Calculated properties

Calculations on a substitutional hafnium impurity at the calcium site in SnAg₂Ca (Pmmn) (1 out of 8) with PBEsol yield a ΔE_sub of 1.25 eV. Calculations on a 2D sheet of TaZrHfS₆ (P312) (2-layer stack) with TM yield a calculated band gap of 0.00 eV. Calculations on the neutral oxygen interstitial in ordered AlAs₀.₈₇₅Sb₀.₁₂₅ (Cm) (supercell of 48 atoms) with RS-DDH yield a calculated largest Eg near the Fermi energy of 1.788 eV and a calculated E_gap (HOMO-LUMO) of 1.788 eV. With rVV10, we obtain for a 2D sheet of Li₂TeCl₆ (P3̄1m) (3-layer stack) a cleaving energy of 0.24 J m-2. With HSE12, we obtain for the (010) Na₂KP surface (Pmmn) (t_film = 16.0 Å) (remark: doubtful: it includes the strain energy of another functional's geometry) a surface formation energy of 0.32 J m-2. With PET-OMAD-S (machine-learned potential), we obtain for GaCdSbTe (R3m) (remark: without LO-TO splitting) a top zone-centre optical mode of 204 cm⁻¹. Calculations on a substitutional zirconium impurity at the niobium site in ordered KTa₀.₅Nb₀.₅O₃ (Cm) (1 out of 4) with PBEsol yield a ΔE_sub of 0.39 eV. With PBEsol, we obtain for Hf substituting for Zr in Zr2Zn3In3 (Pmmm) (1 in 8) a DOS within ~0.4 eV of EF of 0.284 states/eV per atom. Calculations on Co substituting for Rh in KRhO2 (R-3m) (1 in 7) with MN12-L yield a calculated largest Eg near the Fermi energy of 1.944 eV and a calculated E_gap (HOMO-LUMO) of 1.944 eV. With r2SCAN, we obtain for the (001) PbF₃ surface (Fm3̄m) (t_film = 18.0 Å) a surface formation energy of 0.17 J m-2. With rVV10, we obtain for ordered In₀.₁₂₅Ga₀.₈₇₅Te₀.₂₅Se₀.₇₅ (P1) a calculated E_gap (HOMO-LUMO) of 0.137 eV. With r2SCAN, we obtain for the (100) Sn₃Ag₈ surface (C2/m) (t_film = 9.1 Å) a mean distance to the closest neighbouring atom of 2.862 Å, a distance between the top and bottom atomic planes of the slab of 7.794 Å and a shortest interatomic distance d_min of 2.789 Å. Calculations on Ag2Cu3 (P4/mmm) with MEAM (force field) yield a GH of 49.95 GPa, a VRH Young's modulus of 133.0 GPa, a C11 of 212.6 GPa, a C12 of 82.97 GPa, a C13 of 111.6 GPa and a C33 of 149.8 GPa. With HSE12s, we obtain for the (110) Pt₄RhV₅ surface (P4/mmm) (t_film = 5.7 Å) a calculated band gap of 0.00 eV. With r2SCAN, we obtain for the neutral nitrogen interstitial in Sc₅YS₆ (C2/m) (supercell of 36 atoms) a DOS within ~0.4 eV of EF of 0.467 states/eV per atom. Calculations on a (100)-cut slab of nickel disulphide (NiS₂) (about 9 Å thick, with selenium in place of the outermost sulfur) with SOGGA yield a WF of 4.82 eV. Calculations on Nb substituting for Ga in Heusler Co2MnGa (Fm-3m) (1 in 8) with r2SCAN yield a length of lattice vector a of 5.719 Å, an average of the 8 shortest interatomic distances from the doping site of 2.477 Å and a change in cell volume per atom of 2.191 %. Calculations on TiInAl2N4 (Pm) with HSE06 yield a maximum local spin moment of 0.559 Bohr magnetons. With r2SCAN, we obtain for the (010) In₂Pd surface (Fddd) (t_film = 7.4 Å) a WF of 4.22 eV. In experiments on Ga0.25Al0.75N (alloy, P63mc), the band gap is 5.2 eV (film, doped, 295 K, photoluminescence). Calculations on a neutral aluminum vacancy (site 2 of 3) in ordered Ga₀.₂₅Al₀.₇₅N (P1̄) (supercell of 32 atoms) with HSE12 (remark: doubtful: the moment doesn't fit the electron count, so bands are partly filled on this k-mesh) yield a calculated largest Eg near the Fermi energy of 2.956 eV, a calculated E_gap (HOMO-LUMO) of 0.000 eV, a total magnetization of the cell of 0.771 Bohr magnetons and a maximum local spin moment of 0.396 Bohr magnetons. With r2SCAN, we obtain for Cr₂Ag₂SiS₆ (C2/m) (remark: not the ground state) a length of lattice vector a of 5.999 Å, a unit cell dimension b of 10.37 Å and a lattice constant c of 7.196 Å. Calculations on a (101̄0)-cut slab of Pd₃Ti₃Ge₂Si (≈11-Å-thick layer with the outermost Ge substituted by Sn, indices in the ordered crystal's lattice basis) with r2SCAN (remark: doubtful) yield a WF of 4.12 eV. With BEEF-vdW, we obtain for a substitutional aluminum impurity at the platinum site in PtTiTe₄ (P3̄m1) (1 out of 4) a DOS within ~0.4 eV of EF of 0.530 states/eV per atom. Calculations on a substitutional platinum impurity at the silicon site in γ-pentaniobium trisilicide (1 out of 12) with r2SCAN yield a ΔE_sub of 0.56 eV. With PBEsol, we obtain for a neutral Rh-on-Si antisite in Sr2RuRhSi2 (P-4m2) (24-atom cell) a DOS within ~0.4 eV of EF of 0.549 states/eV per atom. Calculations on CdHg2Zn2Te5 (C2) with PET-OMAD-S (machine-learned potential) (remark: without LO-TO splitting) yield a top zone-centre optical mode of 178 cm⁻¹. With r2SCAN, we obtain for Ni substituting for Au (4-fold site) in FrAuCl3 (I4/mmm) (1 in 8) a calculated largest Eg near the Fermi energy of 0.339 eV and a calculated E_gap (HOMO-LUMO) of 0.339 eV. With r2SCAN, we obtain for Ge substituting for Al (site 3 of 5) in InAl5N4P2 (Cm) (1 in 15) (remark: doubtful: it includes the strain energy of another functional's geometry) a ΔE_sub of 2.43 eV. With LDA, we obtain for a neutral silicon vacancy (site 2 of 5) in Si₄C (C2) (supercell of 40 atoms, under silicon-rich conditions) (remark: doubtful: it includes the strain energy of another functional's geometry) a ΔEf of 3.17 eV. With r2SCAN, we obtain for CdSr₂TeO₆ (C2/m) a conduction-band effective mass of 0.38 mₑ. With r2SCANh, we obtain for Fe₂MgP₂O₈ (P1) a maximum local spin moment of 3.729 Bohr magnetons. With LDA, we obtain for a neutral phosphorus vacancy (site 4 of 4) in Al₂InP₃ (R3) (48 atoms per supercell, pure elements as reference) (remark: doubtful: it includes the strain energy of another functional's geometry) a ΔEf of 4.05 eV.